HSE06 gives NbCoPd in Imm2 (remark: doubtful) a mean atomic volume of 14.3 Å³/atom. MACE-MPA-0 (machine-learned potential) gives Zr3IrRh2Zn3 in P-62m, #189 a mean atomic volume of 17.2 Å³/atom. r2SCAN predicts that YAgO2 in P63/mmc, #194 (at 12 GPa) has a mean atomic volume of 15.1 Å³/atom. TPSS gives CaIn2B2O7 in R32, #155 (at 2 GPa) a mean atomic volume of 15.9 Å³/atom. rev-vdW-DF2 predicts that Ga2AlBSb4 in P3m1, #156 (-2% biaxial strain in the (0001) plane) has a mean atomic volume of 26.3 Å³/atom. r2SCAN+D3(BJ) gives SiBr3 in R-3, #148 (at 2 GPa) a mean atomic volume of 29.0 Å³/atom. Measurements on SiBr3 (C2/m) at ambient pressure find a volume of 33.76 Å³/atom (173 K, diffraction). rMS-RPBEl predicts that cubic antiperovskite Ca3SnO has a mean atomic volume of 23.5 Å³/atom. In the lab, it shows a volume of 22.59 Å³/atom (diffraction). r2SCAN predicts that Sc2MoAl5 in I4mm, #107 has a mean atomic volume of 17.0 Å³/atom.